Calculated properties

| Formula | Space group | Case | Functional | Remark | Result | experimental value |
|---|---|---|---|---|---|---|
| Bi2AsS2 | C2/m | neutral S vacancy, S-rich | r2SCAN+D4 | - | formation energy E_f 1.65 eV | - |
| tetragonal AgCuCdSiSe4 | I-4, #82 | - | r2SCAN+rVV10 | - | average volume per atom 23.6 A^3/atom | - |
| pre-perovskite lead titanate | I4/m, #87 | - | DD-r2SCANH with spin-orbit coupling | - | DD-r2SCANH minimum direct gap minus fundamental gap 0.00 eV | - |
| (121)-oriented tetragonal Co4Ir surface | I4/m, #87 | - | r²SCAN | - | r²SCAN adsorption energy of H -0.587 eV; ΔE_ads(CO) at the r²SCAN level -2.14 eV; r²SCAN adsorption energy difference ΔE_H − ΔE_CO 1.56 eV | - |
| orthorhombic YTi2N2 | Immm, #71 | Vac_N (q = 0) | r2SCAN with the RPA's correction | - | RPA-corrected E_f(V_N) 4.29 eV | - |
| orthorhombic barium orthoplumbate (Ba2PbO4) | Pbam, #55 | - | r²SCAN | - | electronic contribution to the dielectric constant from r2SCAN 4.53 | - |
| (0001)-oriented rhombohedral Ta4Nb3Co6 surface | R-3m, #166 | - | r²SCAN | on the Nb side of (0001), with the saddle 0.58 eV below the gas | r2SCAN activation energy for H2O dissociation from the gas phase 0.00 eV | - |
| cubic Li6MnCl8 | Fm-3m, #225 | - | r2SCAN+U | - | calculated band-gap energy 4.56 eV | - |
| tetragonal Cu2InO4 | I4_1/a, #88 | - | r2SCAN+rVV10 | - | density 7.11 g/cm^3; E_hull (compound itself excluded from the hull) -11 meV atom⁻¹; crystal binding energy relative to isolated atoms 4.35 eV/atom | - |
| (001)-oriented tetragonal NbSiSb surface | P4/nmm, #129 | - | r²SCAN | - | surface energy γ 0.88 J/m2 | - |
| Sr2InGe3 | Pnma | - | r²SCAN | - | shear modulus 30 GPa; Young's modulus of elasticity 73 GPa | - |
| (111)-oriented monoclinic ZrSnO4 surface | P2/c, #13 | - | r2SCAN+rVV10 | - | surface energy γ 1.53 J/m2 | - |
| monoclinic YSc3O6 | P2_1/m, #11 | - | HSE06 | - | average volume per atom 11.5 A^3/atom | - |
| monoclinic InB3O6 | C2, #5 | - | G0W0@r2SCAN | - | calculated difference between the direct and fundamental G0W0 band gaps without excitonic effects 0.38 eV | - |
| orthorhombic HfNb2C3 | Immm, #71 | - | r²SCAN | - | shear modulus 211 GPa; Young's modulus of elasticity 510 GPa | - |
| tetragonal HgBeS2 | I-42d, #122 | - | the study of doping limits (r2SCAN, against HSE06's band edges) | - | n-type doping limit below the CBM 0.50 eV; p-type Fermi-level pinning energy above the valence-band maximum 0.06 eV; max(n-type doping limit below CBM, p-type doping limit above VBM) 0.50 eV | - |
| (001)-oriented triclinic Zr23S32 surface | P1, #1 | - | r²SCAN | - | r2SCAN molecular adsorption energy of NH3 -1.08 eV | - |
| Ba8AgGa2 | C2/m | - | r2SCAN+rVV10 | - | formation enthalpy -0.23 eV/atom | - |
| cubic Sc2Pd | Fd-3m, #227 | - | r2SCAN+rVV10 | - | density 5.47 g/cm^3; E_hull (compound itself excluded from the hull) -51 meV atom⁻¹; crystal binding energy relative to isolated atoms 4.95 eV/atom; density of states at the Fermi level 0.72 per eV per atom | - |
| cubic cuprous oxide (Cu2O) | Pn-3m, #224 | non-spin-polarized | r2SCAN+U | - | average volume per atom 12.8 A^3/atom | Cu2O (Pn-3m): volume 12.96 Å³/atom (diffraction) |
| orthorhombic Ba3Al2Si2 | Immm, #71 | pH: 7 | a Pourbaix diagram (r2SCAN, with tabulated energies of ions and oxides) | - | thermodynamic driving force for aqueous decomposition at pH 7 and a potential of 0 V 4.31 eV/atom; atomic fraction lost to dissolution or gas evolution at pH 7 and 0 V (excluding O and H) 43 %; volume ratio of oxygen-containing solid products to the parent phase at pH 7 and 0 V 0.7 | - |
| orthorhombic BaLaSi2 | Cmcm, #63 | - | r²SCAN | - | incompressibility 43 GPa | - |
| (101)-oriented monoclinic Nb2Cr2C3 surface | C2/m, #12 | non-spin-polarized | PBEsol | - | electron work function 3.91 eV | - |
| triclinic In17RuSe27 | P1, #1 | - | r2SCAN+rVV10 | the magnetic order is undecided | maximum local magnetic moment 0.71 μB; net magnetization 0.00 T; magnetic energy difference ΔE = E_other − E_FM (lowest-energy other order) -1 meV per magnetic atom | - |
| CeRu2CP | Cmcm | (132) surface | r2SCAN+rVV10 | - | surface energy γ 2.09 J/m2 | - |
| CaNi3RhC | P6/mmm | - | r2SCAN+rVV10 | the magnetic order is undecided | maximum local magnetic moment 0.40 μB; net magnetization 0.00 T; magnitude of the spin polarisation P at the Fermi energy 0.00 %; magnetic energy difference ΔE = E_other − E_FM (lowest-energy other order) -4 meV per magnetic atom | - |
| AgGa2AsSe2 | I-4m2 | - | r2SCANh | - | calculated band-gap energy 0.92 eV | - |
| monoclinic calcium gallate | - | - | r2SCAN (on a learned potential's structures, which DFT didn't relax again where its forces were small, with any size correction from that potential's own relaxations) | here with no correction for the supercell's size | migration energy E_m of Cu_i along the easiest route 1.577 eV | - |
| TiRh2Sn2 | P-3m1 | - | r²SCAN | - | density 8.93 g/cm^3; E_hull (compound itself excluded from the hull) 48 meV atom⁻¹; crystal binding energy relative to isolated atoms 5.02 eV/atom; density of states at the Fermi level 0.10 per eV per atom | - |
| cubic ThTaN3 | - | - | r2SCAN+rVV10 | - | magnetic moment per atom 0.00 μ_B/atom | - |
| cubic barium polonide (BaPo) | Fm-3m, #225 | - | a search for surface states (r2SCAN+rVV10) | - | calculated band gap narrowing due to unoccupied surface states 0.00 eV; calculated intrusion of filled surface bands into the bulk gap 0.03 eV; calculated energy range of the band gap covered by surface states 0.03 eV | - |
| (012)-oriented orthorhombic Ti3Mo3B4 surface | Amm2, #38 | - | r²SCAN | - | surface energy γ 3.42 J/m2 | - |